DFT results

[DFT (PBE)] ordered Hf0.5Zr0.5Se2 (Pc, #7), (010)-plane biaxial strain: +1%: lattice constant a = 6.482 Å, b-axis lattice constant = 6.679 Å, c lattice constant = 6.548 Å, density = 6.861 g/cc, mean nearest-neighbour (NN) spacing = 2.658 Å, minimum distance from Zr to its nearest neighbors = 2.604 Å
[HSE06@PBE] t-HfO2, (001)-plane biaxial strain: +2%: calculated electronic band gap = 6.19 eV [expt.: unstrained HfO2 (monoclinic, P21/c): band gap = 5.7 eV]
[DFT (PBE)] ordered Nb0.5Ta0.5Al3 (C2/m, #12): average volume per atom = 16.0 Å^3/atom
[HSE06@PBE] LaY2AlO6 (Cm, #8): calculated minimum direct energy gap = 4.599 eV
[MS2] BN (P6_3/mmc, #194): average volume per atom = 5.3 Å^3/atom [expt.: BN (F-43m): volume = 5.91 Å³/atom (diffraction)]
[DFT-LDA] Na3Ag2 (P4/mmm), at 4 GPa: density of states within about 0.2 eV of the Fermi energy = 0.267 states/eV per atom
[DFT-LDA] Ta2PdS6 (C2/m, #12), uniaxial strain ε = +3% along [010]: density of states within about 0.2 eV of the Fermi energy = 0.117 states/eV per atom
[PET-OMat-S (machine-learned potential)] InCrV2O8 (C2/m): isotropic shear modulus μ (Hill approximation) = 46.06 GPa, Young's modulus E in the Hill approximation = 116.9 GPa, ν (Hill average) = 0.269, longitudinal sound speed in the polycrystalline material = 5.939 km s⁻¹, transverse elastic wave velocity in the polycrystal = 3.338 km s⁻¹, Debye temperature from elastic wave velocities = 467.0 K
[DFT (PBE)] ordered Hf0.5Zr0.5GeO4 (I-4, #82): lattice constant a = 4.911 Å, c lattice constant = 10.65 Å, density = 7.021 g/cc, mean nearest-neighbour (NN) spacing = 1.862 Å, minimum distance from O to its nearest neighbors = 1.804 Å, largest O–ligand distance in the first coordination shell = 1.806 Å
[DFT (PBE)] ordered Sc0.5Al0.5N (P4/mmm, #123): calculated electronic band gap = 0.65 eV
[rev-vdW-DF2] ordered MnPS1.5Se1.5 (R3, #146), (0001)-plane biaxial strain: +1%: lattice strain Δd/d0 of the (0001) planes = -0.553 %
[DFT (PBE)] ordered MgS0.5Te0.5 (P4/mmm, #123): density = 3.845 g/cc, mean nearest-neighbour (NN) spacing = 2.808 Å, lattice constant a = 4.002 Å, c lattice constant = 5.616 Å, ⟨d⟩ from the Mg site to its 6 NNs = 2.823 Å
[DFT (PBEsol)] tiemannite (HgSe), (111)-plane biaxial strain: -2.4%: average volume per atom = 28.3 Å^3/atom [expt.: unstrained HgSe (F-43m): volume = 28.15 Å³/atom (diffraction)]
[PET-OMAD-S (machine-learned potential)] GaAl2Sb3 (Imm2, #44): average volume per atom = 28.9 Å^3/atom
[DFT (PBE)] TiWO4 (Cmmm, #65), (001)-plane biaxial strain: -2.4%: average volume per atom = 10.8 Å^3/atom
[DFT (PBE)] SnSi5C6 (P3m1, #156), at 3 GPa: average electron effective mass = 0.41 m_0